Crystal	Symmetry	System	Theory	Calculated band gap [eV]	lab value
NiZnGa	Amm2	-	HSE12s	0.0	-
Be3ZnS2Se2	R3m	-	WC	1.7	-
ordered SrS0.2Se0.8	I4/mmm	under 3 GPa	rVV10	2.0	-
HfInTe2	R-3m	-	OFR2	0.0	-
Hf3S2Se3Te	P3m1	-	HSE12s+SOC	0.0	-
LaAuIn2Si	Imm2	-	HISS	0.0	-
CuAgGe4P6	Cm	-	vdW-DF2	0.0	-
ordered Cd0.4Hg0.4Zn0.2Se	Cm	-	DFT (LDA)	0.0	-
Zn3InGaO6	R3m	-	optB88-vdW	1.1	Zn3InGaO6 (amorphous): optical gap = 2.95 eV (298 K, nominal target composition, film Zn content differs, Tauc plot)
PtS2	P6_3mc	-	sX-LDA	1.0	PtS2 (P-3m1): band gap = 0.95 eV
Ba2LaZrO6	C2/m	-	SCAN+rVV10	0.0	-
GeS2	Fdd2	+1.6% uniaxial strain along [010]	HSE12s	3.7	unstrained GeS2 (amorphous): optical gap = 3.07 eV
B20 PtAl	P2_13	+1.6% biaxial strain parallel to (111)	SCAN	0.0	unstrained PtAl (cubic chiral B20 (FeSi type), P213): band gap = 0 eV (metallic, no gap)
ZnPbP2	I-42d	-	rMS-RPBEl	0.0	-
RuGa2	I4/mmm	-	DFT (LDA)	0.0	RuGa2 (Fddd): optical gap = 0.85 eV (298 K)
CsHO	Cmc2_1	(001) in-plane biaxial strain of +3%, no out-of-plane cell relaxation	evGW0@r2SCAN	6.3	-
MnReGa2Si2	Imma	-	DFT-HSE06	1.7	-
MgCN2	Pnma	-	DFT-HSE06	5.7	-
YPdAuAg	I-4m2	-	PBEsol+SOC	0.0	-
Li2Mg	Cmcm	-	DFT-HSE06	0.0	-
Janus SnSSe	-	uniaxial strain ε = +1% along [11-20]	r2SCAN+D3(BJ)	1.2	SnSSe (alloy, P-3m1): band gap = 1.59 eV (nanostructure, diffuse reflectance)
monoclinic MgWO4	-	strained +2.25% in shear between [100] and [010]	HSEsol	4.8	unstrained MgWO4 (wolframite, monoclinic, P2/c): band gap = 4.06 eV
RuIr	P-6m2	-	DFT-r2SCAN	0.0	-
cubic ZnSe	-	uniaxial strain ε = -1.5% along [001]	GW (G₀W₀@HSE06)	2.9	unstrained ZnSe (zincblende, F-43m): band gap = 2.82 eV (0 K)